First-principles data

ordered Hf₀.₇₅Ti₀.₂₅Au (#42) by MACE-MPA-0 (machine-learned potential) -> volume 19.0 Å3/atom
RhZn2Ga (P63/mmc), (0001) surface, 4.0 Å film by DFT-HSE06 (remark: doubtful) -> mean density of states in a window of roughly ±0.2 eV centred on E_F 0.470 states/eV per atom
GaMnRh₂ (#123), Li-for-Ga substitution, on 1 of 8 sublattice sites by PBEsol+DMFT -> highest long-lived on-site d-electron moment in the paramagnetic (PM) phase 3.864 μ_B, highest instantaneous on-site magnetic moment of the d electrons 3.987 μ_B
(100)-oriented MoW₆ surface (#139), thickness t = 4.7 Å by DFT-r2SCAN (remark: doubtful: the cells may differ in a second way, such as a distortion that only some of them made, so their differences needn't come from the stated change) -> WF 4.08 eV
PtS (#225) by BEEF-vdW -> volume 16.4 Å3/atom; vs experiment: PtS (P42/mmc): volume = 18.36 Å³/atom (diffraction)
(100)-oriented ClCuI surface (#2), thickness t = 12.0 Å by DFT (LDA) -> WF 6.30 eV
(112̄0)-oriented CaSSeY surface (#160), thickness t = 4.0 Å by DFT-HSE06 -> computed bandgap energy 0.00 eV
Br₂S₂Zr (#12), sheet, number of layers: 2 by rVV10 -> cleaving energy 0.28 J/m²
HfTe₅ (#8), sheet, 1L nanosheet by r2SCAN+D3(BJ) -> ionization potential (IP) 4.92 eV
Ni2GaSi (P4/mmm), Co substituting for Ni, 1 in 16 by DFT-r2SCAN -> mean density of states in a window of roughly ±0.4 eV centred on E_F 0.277 states/eV per atom
Cs₄HgP₂ (#166), neutral P antisite on the Hg site, supercell size: 28 atoms, reference: pure elements by DFT-HSE06 (remark: doubtful: it includes the strain energy of another functional's geometry) -> formation energy 0.43 eV
(100)-oriented CuFeO surface (#129), thickness t = 11.3 Å by DFT-PBEsol (remark: not the ground state; doubtful: the cell, or its vacuum, may be too small for this result) -> surface energy σ 0.99 J/m²
HfSnS2 (R-3m) by DFT-PBEsol -> C13 20.83 GPa, C33 156.2 GPa, C44 4.98 GPa, VRH Poisson's ratio 0.347
CaCuO₄Pt (#74), F-for-O substitution (4-fold site), on 1 of 16 sublattice sites by LC-ωPBE -> total spin moment m_s of the cell 3 μ_B, largest local magnetic moment (spin contribution) 0.714 μ_B
ordered Cs₀.₅Rb₀.₅CdP (#164) by DFT-PBEsol -> frequency of the lowest Γ-point optical mode (negative values denote imaginary frequencies) 43.36 cm⁻¹
FeGaSe₈V₃ (#160) by PBEsol+DMFT -> highest long-lived on-site d-electron moment in the paramagnetic (PM) phase 1.382 μ_B, highest instantaneous on-site magnetic moment of the d electrons 2.193 μ_B
CaGa₃Zn₂ (#191) by DFT-HSE06 -> mean density of states in a window of roughly ±0.4 eV centred on E_F 0.293 states/eV per atom
Br₆CdV₂, Ti-for-vanadium substitution in a sheet, on 1 of 10 sublattice sites by DFT-PBEsol -> CBM depth below vacuum 3.80 eV
Al₂PdPt₈ (#2), neutral vacant Pt site (site 4 of 4), supercell size: 33 atoms, reference: pure elements by DFT-r2SCAN -> formation energy 1.30 eV
scheelite F₄LiY, neutral Y antisite on the Li site, supercell size: 24 atoms, reference: pure elements by DFT-HSE06 -> formation energy 3.68 eV
AgAl (#166), Ga-for-Al substitution (next to 3 Ag and 9 Al), on 1 of 16 sublattice sites by DFT-r2SCAN -> a 2.932 Å, cell parameter along the c axis 53.26 Å, mean dopant–neighbour distance over the 12 closest atoms 2.855 Å, atomic volume change ΔΩ/Ω_0 0.122 %
(001)-oriented Al₇NiTi₄ surface (#71), thickness t = 6.0 Å by HSEsol -> WF 4.45 eV
Fe4Pt3Ni5 (Pm), neutral Ni vacancy (site 3 of 3), 24-atom cell by HISS (remark: doubtful: the cells may be in different spin or electronic states, so their differences needn't come from the stated change) -> mean density of states in a window of roughly ±0.4 eV centred on E_F 0.228 states/eV per atom, spin polarisation near the Fermi level -32.38 %, total spin moment m_s of the cell 37.03 μ_B, largest local magnetic moment (spin contribution) 3.547 μ_B
Nb5S4 (I4/m), (101) surface, 12.5 Å film by MS-B86bl (remark: doubtful: it includes the strain energy of another functional's geometry) -> surface energy σ 1.38 J/m²